PW91 predicts that Zr2CN (space group R-3m) has a density of states within about 0.4 eV of the Fermi energy of 0.250 states/eV per atom. WC gives FeSn₂ (space group I4/mcm) (spins antiparallel between neighbouring (001) planes) a density of states within about 0.4 eV of the Fermi energy of 1.134 states/eV per atom and a highest spin moment of any atom of 0.000 μ_B. In experiments on FeSn2 (I4/mcm), the ordered moment is 1.7 μB (for Fe, 5 K, magnetic structure in MAGNDATA).